Simulation summary

crystal & space group & case & observed & theory & remark & result \\
\hline
RuPtP & F-43m & (110) surface, 3.9 Å film & - & DFT (PBEsol) & - & surface energy 2.1 J/m2 \\
hexagonal CaO(11$\bar{2}$0) & P6$_{3}$/mmc & 9.9 Å thick layer & bulk CaO (phase not stated): smallest direct gap 6.88 eV (2 K, at X) & DFT (PBEsol) & - & calculated smallest direct gap 2.551 eV \\
monoclinic SnSTe & C2 & - & - & mBEEF & - & calculated widest gap near the Fermi level 1.599 eV; calculated gap between filled and empty levels 1.599 eV \\
tetragonal Ta$_{4}$Nb(001) & I4/m & 8.2 Å thick layer & - & HSE06 hybrid DFT & doubtful: it includes the strain energy of another functional's geometry & surface energy 2.6 J/m2 \\
FePd3 & P63/mmc & - & - & PBEsol+DMFT & - & largest lasting moment of a d shell in the paramagnet 3.018 μB; largest instantaneous moment of a d shell 3.120 μB \\
trigonal In$_{2}$TeSe & P$\bar{3}$m1 & isolated sheet, 2-layer-thick film & - & HSE12s & - & ionization energy 6.0 eV \\
trigonal InSnSe$_{3}$ & P$\bar{3}$1m & isolated sheet, 2-layer-thick film & - & HSE06+D3 & - & mean distance to the nearest neighbour 2.593 Å; height between the outermost atoms 10.75 Å; mean spacing of the layers 7.154 Å \\
tetragonal YIr$_{2}$P$_{2}$(100) & P4/nmm & 6.1 Å thick layer & - & r2SCAN meta-GGA & - & density of states within about 0.2 eV of the Fermi level 0.486 states/eV per atom \\
orthorhombic CaGa$_{2}$Sn & Pnma & Ge$_{Sn}$ defect, substitution level 1/8 & - & r2SCAN meta-GGA & - & lattice constant a 7.258 Å; lattice constant b 4.569 Å; lattice constant c 11.26 Å; mean distance from the doped site to its 5 nearest neighbours 2.685 Å; change in volume per atom -1.233 % \\
orthorhombic At & Cmce & isolated sheet, 2-layer-thick film & - & HSE12s & - & calculated band gap 1.4 eV \\
chalcopyrite CuInTe$_{2}$ & - & Pb$_{In}$ defect, substitution level 1/8 & undoped CuInTe2 (I-42d): band gap 0.95 eV & HSE06 hybrid DFT & - & calculated widest gap near the Fermi level 0.230 eV; calculated gap between filled and empty levels 0.000 eV \\
BiSbTe2Se & - & neutral Se-on-Sb antisite (next to 1 Se and 5 Te) in a sheet, 20-atom cell, from the pure elements & - & r2SCAN meta-GGA & - & defect formation energy 1.1 eV \\